Simulation summary

crystal & symmetry & case & method & cell volume per atom [Å³ per atom] & expt. \\
\hline
wurtzite beryllium oxide & - & -1.5% uniaxial strain along [0001] & WC & 6.9 & unstrained BeO (P63mc): volume = 6.90 Å³/atom (diffraction) \\
NaScO$_2$ (sodium scandium oxide) & I4$_1$/amd, no. 141 & - & DFT-PBEsol & 11.2 & NaScO2 (R-3m): volume = 11.77 Å³/atom (diffraction) \\